First-principles data

GeSi5 (I-4m2, #119)
functional: DFT (LDA)
cell volume per atom: 20.2 Å^3/atom

RuCS (Pmn2_1, #31), (100)-plane biaxial strain: -1.2%
functional: DFT-PBE
cell volume per atom: 11.7 Å^3/atom

cubic ZrBaO3
functional: optB88-vdW
cell volume per atom: 15.2 Å^3/atom
measured: volume 14.73 Å³/atom (diffraction)

Ge2S3Te (R-3m, #166)
functional: DFT-PBEsol
cell volume per atom: 21.2 Å^3/atom

ReWS3Se (P3m1, #156)
functional: r²SCAN+rVV10
cell volume per atom: 18.4 Å^3/atom

Ca2PbO4 (Pbam)
functional: r²SCAN+D3(BJ)
cell volume per atom: 13.7 Å^3/atom
measured: volume 13.73 Å³/atom (diffraction)

AgWK2Br6 (Fm-3m, #225)
functional: PET-MAD-S 1.6 (machine-learned potential)
cell volume per atom: 31.1 Å^3/atom

PtCu (P4/mmm, #123), at 6 gigapascals
functional: DFT-PBE
cell volume per atom: 13.5 Å^3/atom

ZrTa2C3 (C2/m)
functional: DFT-r2SCAN
cell volume per atom: 11.7 Å^3/atom

MoC2 (P6_222, #180)
functional: DFT-PBE
cell volume per atom: 8.8 Å^3/atom

Sn2Au3Co3 (R-3m, #166)
functional: DFT-PBEsol
cell volume per atom: 16.4 Å^3/atom

CdZn3S3Se (R3m), +3% biaxial strain in the (0001) plane
functional: Stillinger-Weber (force field)
cell volume per atom: 22.7 Å^3/atom